Computed values

## ordered In₀.₂₅Ga₀.₇₅Te in P3m1
PBE+D3(BJ) results
formation energy per atom: -0.3 eV per atom

## VMn in Pm3̄m
PBE results
volume per atom: 12 Å3/atom
experiment: volume = 12.19 Å³/atom (diffraction)

## CuBiO₂ in P4mm
PBE results
DOS near E_F (about ±0.2 eV): 0.201 states/eV per atom
average electron speed at the Fermi level: 4.989 10⁵ m/s
VRH shear modulus G: 16.30 GPa
VRH Young's modulus: 43.85 GPa
second-order elastic constant C11: 112.4 GPa
second-order elastic constant C12: 79.80 GPa

## ZrSi3 in I4/mmm
LDA results
calculated energy gap: 0.0 eV

## ordered Hf₀.₅Zr₀.₅TaSi₂ in Pmm2
PET-OMat-S (machine-learned potential) results
volume per atom: 17 Å3/atom

## ordered W₀.₃₇₅Mo₀.₆₂₅N in P3m1, at 6 GPa
PBEsol results
volume per atom: 10 Å3/atom

## Ba₂InCoO₅ in Imma
PBE+U results
calculated gap between occupied and unoccupied bands at the sampled k-points (may overestimate the band gap, reported as 0 below 0.1 eV): 1.63 eV

## TaGeC₂ in P6₃mc
PET-MAD-S 1.6 (machine-learned potential) results
softest optical mode frequency at q = 0 (negative if unstable): 65.36 cm^-1

## bct Sn in I4/mmm
PBEsol results
theoretical density: 7.538 g/cm^3
average nearest-neighbor distance: 3.244 Å
unit-cell parameter a: 3.854 Å
length of lattice vector c: 3.522 Å
average of the 6 shortest interatomic distances from the Sn site: 3.244 Å
experiment: a = 3.182, c = 5.831 Å (diffraction); Sn (white tin, I41/amd): density = 7.28 g/cm³ (293 K)

## rocksalt TiN
optB88-vdW results
volume per atom: 10 Å3/atom
experiment: volume = 9.51 Å³/atom (diffraction)

## ordered AlTe₀.₂₅Se₀.₂₅S₀.₅ in P3m1, at 1.5 GPa
r²SCAN+D3(BJ) results
unit-cell parameter a: 3.708 Å
length of lattice vector c: 15.87 Å
theoretical density: 3.327 g/cm^3
average nearest-neighbor distance: 2.421 Å
shortest Te–X distance (X in the first shell): 2.573 Å
maximum first-shell Te–neighbour separation r_max: 2.573 Å

## Zr₅CuSn₃ in P6₃/mcm, +3% strain along the [0001] axis, no transverse cell relaxation
r²SCAN results
DOS near E_F (about ±0.4 eV): 0.777 states/eV per atom
energy difference ΔE with respect to the unstrained lattice: 11.54 meV/atom
σ (uniaxial, tension positive): 5.726 GPa

## ordered W₀.₅Mo₀.₅S₂ in P6̄m2, +1.5% strain along the [0001] axis, no transverse cell relaxation
rev-vdW-DF2 results
energy difference ΔE with respect to the unstrained lattice: 0.377 meV/atom
σ (uniaxial, tension positive): 0.678 GPa

## Gd3AlC in Pm-3m
r²SCAN results
total magnetic moment per atom: 4.3 μB per atom

## ordered Ge₀.₅Si₀.₅C in P6̄m2, under biaxial strain of -0.75% in the (0001) plane
PBE+D3(BJ) results
static dielectric constant ε_0: 17

## ZnNiTe₂ in P3̄m1
SevenNet-0 (machine-learned potential) results
softest optical mode frequency at q = 0 (negative if unstable): 31.56 cm^-1